DFT results

We ran TASK on Al2 As3 Ga4 Sb3 (space group P-4m2, No. 115) and found that its average electron effective mass is 0.09 m_e.
We ran HSE06 hybrid DFT on In1 Lu1 O8 W2 (space group P-3m1, No. 164) (in the unit cell of ScInW2O8) and found that its computed E_gap is 4.81 eV.
When tetragonal SrHfO3 (space group I4/mcm, No. 140) (+1.5% biaxial strain parallel to (100)) is calculated with r2SCAN meta-GGA, the wavenumber of the lowest-lying optical phonon at the Brillouin zone centre (negative if imaginary) is -66.36 1/cm, the average ε∞ is 4.083 and the polarization-averaged long-wavelength refractive index is 2.021.
We ran r2SCAN meta-GGA on B1 Ga1 Ta2 (space group Cm, No. 8) and found that its V/N is 14.9 Å³/atom.
We ran DFT (PBEsol) on In4 P1 Sb3 (space group R3m, No. 160) (-4.5% biaxial strain parallel to (0001)) and found that its V/N is 30.3 Å³/atom.
When chalcopyrite ZnGeAs2 (P = 2 GPa) is calculated with vdW-DF3-opt2, the V/N is 22.3 Å³/atom. In the lab, ZnGeAs2 (I-42d) at ambient pressure shows a volume of 22.40 Å³/atom (diffraction).
When Nb5 Ti1 (space group C2/m, No. 12) is calculated with HISS (remark: without LO-TO splitting), the ω_max(Γ) is 216 1/cm.
We ran r2SCAN meta-GGA on TaAu2 (space group P6/mmm) and found that its formation energy from the elements is -0.05 eV atom⁻¹.
We ran r2SCAN meta-GGA on MgHgO2 (space group R-3m) (remark: doubtful) and found that its average electron effective mass is 0.48 m_e.
We ran rVV10 on Se1 Te2 (space group P63mc, No. 186) (P = 3 GPa) and found that its wavenumber of the lowest-lying optical phonon at the Brillouin zone centre (negative if imaginary) is 30.28 1/cm.
We ran r2SCAN meta-GGA on As4 Ca1 H4 Mg3 (space group P2, No. 3) (remark: doubtful: it relaxed to a cell whose proportions differ from the given one's by over 8%) and found that its formation energy from the elements is -0.44 eV atom⁻¹.
When SrCaZn2Cl8 (space group I-4) is calculated with optB88-vdW, the bulk modulus is 40 GPa.